At the GGA-PBEsol level, stannite-type CdCu2SiTe4 (biaxial ε∥ = +2%, (110) plane) shows a min. optical phonon freq. at Γ (imag. as negative) of 43.85 1/cm.
At the PET-OMat-S (machine-learned potential) level, Nb5VCN5 (space group P3m1) (remark: without LO-TO splitting) shows a highest phonon wavenumber at q = 0 (without LO–TO splitting) of 680 1/cm.
At the GGA-PBEsol level, MgCdGe2Bi4 (space group I-4, tetragonal) shows an enthalpy of formation of 0.15 eV atom⁻¹.
At the HSE06 level, Ba4SSe3 (space group Cmmm, orthorhombic) shows a computed band gap of 2.91 eV.
According to r2SCAN-L, RuO2 (space group P42/mnm) has a mean density of states in a window of roughly ±0.2 eV centred on EF of 0.552 states/eV per atom.
According to r2SCAN+rVV10, GaSi2HS (space group P3m1, trigonal) has an average volume per atom of 19.2 Å³/atom.
According to r²SCAN, ZnPd6Nb (space group P4/mmm, tetragonal) has a bulk resistivity at room temperature of 18.3 μΩ cm.
According to PET-OMAD-S+D3(BJ) (machine-learned potential), rhombohedral bismuth(III) selenide (uniaxial strain ε = -4.5% along [0001]) has an average volume per atom of 26.3 Å³/atom. Experiment gives unstrained Bi2Se3 (R-3m) a volume of 28.38 Å³/atom (diffraction).
According to LDA, ScK3Cl6 (space group R-3, rhombohedral) (remark: doubtful: it includes the strain energy of another functional's geometry) has an enthalpy of formation of -2.23 eV atom⁻¹.
According to GGA-PBEsol, SnSr2 (space group Fm-3m, cubic) (8 GPa) (remark: doubtful: the gap is so narrow that the bands may be crossed or inverted) has a computed min. direct gap of 0.082 eV.
At the PET-OMAD-S (machine-learned potential) level, yttrium orthovanadate (space group I41/amd, tetragonal) shows a shear modulus (VRH average) of 49.50 GPa, a VRH Young's modulus of 132.1 GPa, a stiffness matrix element C11 of 238.7 GPa, a stiffness matrix element C12 of 49.75 GPa, a stiffness matrix element C13 of 83.82 GPa and a stiffness matrix element C33 of 306.4 GPa. Measurements on YVO4 (I41/amd) find a Young's modulus of 133 GPa, a C11 of 244.5 GPa (zircon, 300 K, ultrasonic), a C12 of 48.9 GPa, a C13 of 81.2 GPa and a C33 of 313.7 GPa (zircon, 300 K, ultrasonic).
According to r²SCAN, Ru5Ta (space group Cmmm, orthorhombic) has an enthalpy of formation of -0.10 eV atom⁻¹.